At the PBE level, the silver bromide Ag2Br3 (No. 167) shows a volume of 27.3 Å³/atom.

At the r²SCAN level, the zirconium titanium niobium nitride ZrTi3NbN5 (No. 107) shows a density of states within about 0.2 eV of the Fermi level of 0.372 states/eV per atom.

According to r²SCAN, SiGe2N4 (No. 11) (remark: doubtful: it includes the strain energy of another functional's geometry) has a formation energy of -0.55 eV/atom.

At the PBE level, ordered In0.75Ga0.25S (No. 97) (pressurized to 0.5 GPa) (remark: doubtful: the gap is so narrow that the bands may be inverted) shows a hole mass (harmonic mean over directions) of 0.460 m_e.

In experiments on Al2H3P3O9 (P63/m), a = 7.876, c = 7.124 Å (291 K, diffraction). At the PBE level, Al2H3P3O9 (No. 176) shows a density of 2.423 g/cm³, a mean distance to the nearest neighbour of 1.526 Å, a lattice constant a of 8.042 Å, a lattice constant c of 7.192 Å and a mean distance from the Al site to its 6 nearest neighbours of 1.916 Å.

At the PBE+rVV10L level, AgNiAsCl (R3m) (at 5 GPa) shows a volume of 16.9 Å³/atom.

When unstrained Si (Ia-3) is measured, the volume is 18.26 Å³/atom (diffraction). According to EDIP (force field), Si (No. 206) (-1% biaxial strain parallel to (001)) has a volume of 18.6 Å³/atom.

In experiments on Pt (Fm-3m), the shear modulus is 60.4 GPa (polycrystal), the Young's modulus is 166 GPa (fcc), the C11 is 346.7 GPa (cubic, single crystal) and the C12 is 250.7 GPa (fcc, 298 K). At the r²SCAN level, Pt (No. 225) shows a density of states within about 0.2 eV of the Fermi level of 1.749 states/eV per atom, a mean Fermi velocity of 4.361 10⁵ m/s, a shear modulus (Hill average) of 51.74 GPa, a Young's modulus (Hill average) of 146.0 GPa, an elastic constant C11 of 331.5 GPa and an elastic constant C12 of 243.6 GPa.

At the SevenNet-l3i5 (machine-learned potential) level, Ag2NaSbS4 (No. 121) shows a volume of 26.2 Å³/atom.

Experiment gives GaAs (P63mc) a highest zone-centre phonon of 267 cm⁻¹ (nanostructure, Raman scattering at room temperature). According to PBEsol, the gallium arsenide GaAs (No. 186) (lattice fixed to that of GaP) (remark: without LO-TO splitting) has a highest zone-center phonon frequency of 304 cm-1.

According to revPBE, a two-dimensional crystal of SnSiSSe3 (lattice fixed to that of SnGeSSe3) (remark: doubtful) has an ionization energy of 5.96 eV.

At the r²SCAN level, Pb3HfZr2Se9 (P3m1) (at 1 GPa) shows a lattice constant a of 7.366 Å, a lattice constant c of 9.357 Å, a density of 6.395 g/cm³, a mean distance to the nearest neighbour of 2.646 Å, a shortest distance from Se to its first shell of neighbours of 2.572 Å and a longest distance from Se to its first shell of neighbours of 2.886 Å.

According to SevenNet-l3i5 (machine-learned potential), Cu2As2O7 (C2) (+1% biaxial strain in the (100) plane) (remark: not the ground state) has an energy relative to the unstrained cell of 0.903 meV/atom and a mean in-plane stress, positive in tension of 1.088 GPa.

At the PBEsol level, GaIn3As3P (No. 38) shows a formation energy of -0.22 eV/atom.

At the rVV10 level, Pb4SOSeTe (No. 6) shows a density of 7.498 g/cm³, a mean distance to the nearest neighbour of 2.681 Å, a lattice constant a of 4.429 Å, a lattice constant b of 4.297 Å, a lattice constant c of 12.69 Å and a β of the conventional cell of 96.29 °.

At the LDA level, the zirconium tin sulfide ZrSnS4 (No. 10) (pressurized to 0.5 GPa) (remark: without LO-TO splitting) shows a highest zone-center phonon frequency of 337 cm-1.

According to LDA, AlGaAsSb (No. 25) (-3% biaxial strain parallel to (001), zero out-of-plane strain) has an energy relative to the unstrained cell of 21.84 meV/atom and a mean in-plane stress, positive in tension of -4.984 GPa.

At the PBE level, the iridium platinum nickel silicide IrPt2NiSi4 (No. 6) shows a formation energy of -0.65 eV/atom.

Experimentally, TiO2 (anatase, I41/amd) has an electron mass of 1 m_e (single crystal). At the PBEsol level, rutile TiO2 (P42/mnm) (remark: doubtful) shows a mean electron effective mass of 0.82 m_e.

At the PBE level, a sheet of Pb2Si4As3P3 shows a calculated band gap of 0.84 eV.

According to PBE+D3(BJ), ordered Si1.5Ge0.5C (No. 44) (remark: doubtful: it includes the strain energy of another functional's geometry) has a formation energy of 0.08 eV/atom.

At the HSE06 level, the scandium yttrium nitride ScYN2 (No. 166) shows a calculated band gap of 0.95 eV.

Measurements on Nb (Im-3m) find a volume of 18.07 Å³/atom (diffraction). At the CHGNet 0.3.0 (machine-learned potential) level, hcp Nb (No. 194) (remark: doubtful: it relaxed to a cell whose proportions differ from the given one's by over 8%) shows a volume of 18.9 Å³/atom.

According to r2SCAN+rVV10, a two-dimensional crystal of ordered TiS0.5Se1.5 (lattice fixed to that of Sn2SSe3) has a hole mass (harmonic mean over directions) of 0.268 m_e.

According to HSE06@PBE, Cs2ZnSnI6 (P4/m) has a calculated band gap of 0.94 eV.

According to PBE, YNaAsBr (No. 160) (pressurized to 2 GPa) has a volume of 26.2 Å³/atom.

At the rev-vdW-DF2 level, MoTiS2Te2 (No. 187) (+1.5% biaxial strain parallel to (0001)) shows a calculated band gap of 0.00 eV.

At the LDA level, Sn5S4Se (Immm) (-2% biaxial strain in the (001) plane) shows an energy relative to the unstrained cell of 7.408 meV/atom and a mean in-plane stress, positive in tension of -2.575 GPa.

At the PBEsol level, W3GeSi5 (Fmm2) (+4.5% biaxial strain in the (001) plane) shows a volume of 14.7 Å³/atom.

According to PW91, CO2 (No. 136) has an energy relative to the P6422 structure of 667.9 meV/atom.

According to PBE+D3(BJ), AlInAsSb (No. 156) has a bulk modulus of 53 GPa.

According to PBE+SOC, a two-dimensional crystal of ReMoS2Se2 (+1% equibiaxial in-plane strain) has a density of states within about 0.2 eV of the Fermi level of 0.558 states/eV per atom.